When Bi3S3O2 (space group I4/mmm) (+0.8% biaxial strain in the (001) plane) is calculated with DFT-LDA, the calculated minimum direct band gap is 0.283 eV.
When MgMoO4 (space group I41/amd) is calculated with r2SCAN+rVV10, the enthalpy of formation is -2.43 eV/atom. In the lab, MgMoO4 (C2/m) shows a formation enthalpy of -329.9 kcal/mol (298 K).
We ran r²SCAN on Sc4HfRu (space group P4/mmm) and found that its near-Fermi-level density of states (DOS, window half-width ≈ 0.2 eV) is 0.922 states/eV per atom, its Drude plasma energy ħω_p averaged over directions is 2.714 eV, its in-plane Drude plasma frequency is 3.080 eV, its Drude plasma energy ħω_p along the c axis is 1.768 eV, its direction-averaged ρλ is 18.62 10⁻¹⁶ Ω m² and its ρλ perpendicular to the c-axis is 14.79 10⁻¹⁶ Ω m².
We ran GGA-PBEsol on Cs2P2SO5 (space group Imm2) ((001) in-plane biaxial strain of +1%) and found that its strain energy is 0.448 meV per atom and its average in-plane stress (tensile positive) is 0.302 GPa.
When Sn4SSe2Te (space group C2/m) (at the lattice parameters of Pb4SSe2Te) is calculated with GGA-PBEsol (remark: without LO-TO splitting), the ω_max(Γ) is 148 cm⁻¹.
When HfTi2Pt4Bi4 (space group I-42m) is calculated with r²SCAN (remark: without LO-TO splitting), the ω_max(Γ) is 229 cm⁻¹.
We ran HSE06+BSE on ZrSnGe2O8 (space group Imm2) and found that its real part of the complex refractive index at 589 nm with excitonic effects is 2.082.
When Pd4AuIn (space group C2/m) (at 9 gigapascals) is calculated with GGA-PBEsol, the lowest zone-centre optic mode frequency (negative when imaginary) is 109.1 cm⁻¹.
When CdMnSn (space group P4/nmm) is calculated with r2SCAN+rVV10 (remark: not the ground state), the net magnetic moment μ is 0.00 μB per atom.
When Ag3Ga (space group Pm-3m) ((111) in-plane biaxial strain of -1.6%) is calculated with r²SCAN, the lowest zone-centre optic mode frequency (negative when imaginary) is 82.23 cm⁻¹.
When PtN2O2 (space group R-3m) is calculated with r2SCAN+D3(BJ), the enthalpy of formation is -0.33 eV/atom.
We ran r²SCAN on Cd3N (space group P-6m2) and found that its lowest zone-centre optic mode frequency (negative when imaginary) is 40.95 cm⁻¹.
We ran OFR2 on InGa3PSb3 (space group Pmm2) and found that its enthalpy of formation is -0.18 eV/atom.
We ran RS-DDH on ScCuO2 (space group P-42_1m) and found that its calculated bandgap energy is 2.29 eV. As measured, ScCuO2 (phase not stated) has a band gap of 3.5 eV.
When Al2SiGeP2 (space group Cm) is calculated with r2SCAN+D3(BJ), the Γ-point frequency of the computational cell's topmost phonon branch is 453.0 cm⁻¹.
We ran PBEsol0 on LiAuMoSe4 (space group I-4) and found that its calculated minimum direct band gap is 1.096 eV.
When CuGeF6 (space group P-1) (-1% biaxial strain in the (001) plane) is calculated with sX-LDA, the calculated bandgap energy is 7.64 eV.
When Hf5TiS6 (space group P-62m) ((0001) in-plane biaxial strain of -1%) is calculated with HSE, the calculated bandgap energy is 0.00 eV.
When TaVGa (space group Imma) ((100) in-plane biaxial strain of -1%) is calculated with HSE, the calculated bandgap energy is 0.00 eV.
When cadmium(II) telluride (space group P4_2/mnm) is calculated with GGA-PBEsol (remark: without LO-TO splitting), the ω_max(Γ) is 162 cm⁻¹. Measurements on CdTe (F-43m) find a highest zone-centre phonon of 141 cm⁻¹ (Raman scattering).
When SrBaCu2As2 (space group P-3m1) is calculated with HSE (remark: doubtful), the calculated bandgap energy is 0.42 eV.
When AlSc3GaN5 (space group R3m) is calculated with PET-OMat-S (machine-learned potential), the modulus of rigidity (Hill average) is 124.5 GPa, the Hill Young's modulus EH is 308.7 GPa, the C11 is 396.9 GPa, the C12 is 114.6 GPa, the C13 is 78.76 GPa and the C33 is 438.3 GPa.
We ran WC on RbAlS2 (space group Ama2) and found that its enthalpy of formation is -1.31 eV/atom.
When Cd7S5Te2 (space group R3m) is calculated with r²SCAN, the calculated bandgap energy is 0.23 eV.